Simulation summary

crystal & space group & method & static permittivity & experiment \\
\hline
trigonal calcium magnesium oxide Ca₂MgO₃ & P-3m1 & r²SCAN0 & 12.7 & - \\
monoclinic HgAg₂GeS₄ & Pc & r²SCAN & 12.8 & - \\
SrCa4O5 & C2/m & r²SCAN0 & 13.7 & - \\
rhombohedral barium strontium oxide BaSr₄O₅ & R-3m & r²SCANh & 20.2 & - \\
Bi6MoO12 & P21 & r²SCANh & 32.3 & - \\
fergusonite NbLuO₄ & C2/c & HSE06 & 20.0 & static permittivity = 17.4 (ceramic, microwave frequency (GHz)) \\
orthorhombic calcium indium oxide Ca₃In₂O₆ & Pmc2₁ & r²SCAN & 15.3 & - \\
In₂Ca₃Si₃O₁₂ garnet & - & r²SCANh & 9.3 & - \\
tetragonal cesium vanadium oxide Cs₂V₅O₁₃ & I4mm & r²SCAN+U, with HSE06's ε∞ & 6.5 & - \\
CuIn3Sb2Te2 & P-4m2 & HSEsol & 13.8 & - \\
monoclinic potassium cadmium tin oxide K₂CdSnO₄ & C2 & r²SCAN & 9.5 & - \\
orthorhombic aluminum tantalum oxide AlTa₂O₆ & Cmmm & r²SCAN & 31.9 & - \\
tetragonal Pt₄SeS₃ & I-42m & r²SCAN & 14.4 & - \\
monoclinic hafnium molybdenum oxide HfMoO₄ & P2/c & r²SCAN, with HSE06's ε∞ & 27.2 & - \\
gamma-WBi₂O₆ & - & r²SCANh & 41.5 & static permittivity = 60 (russellite, 298 K) \\
In3VO6 & R-3 & r²SCAN+U, with PBEsol+U's ε∞ & 12.4 & - \\
wolframite-type MoMnO₄ & - & r²SCAN+U+rVV10, with HSE06's ε∞ & 16.6 & MoMnO4 (C2/m): static permittivity = 9.32 (polycrystal, 97% dense, microwave dielectric measurement) \\
monoclinic Mg₂Ge₃O₈ & C2/m & HSE06 & 9.3 & - \\
Cu3TaTe3S & R3m & HSEsol & 7.5 & - \\
delafossite AgLuO₂ & R-3m & HSE06 & 9.7 & - \\
rhombohedral Ga₂SrSb₂O₇ & R32 & HSE06 & 12.4 & - \\
C5A3 (Al₆Ca₅O₁₄) & - & r²SCAN0 & 9.0 & - \\
BiGaTeO6 & P312 & r²SCAN & 24.2 & - \\
α-quartz GeO2 & P3121 & HSE06 & 5.6 & GeO2 (phase not stated): static permittivity = 7.44 (in the basal plane, 298 K, infrared) \\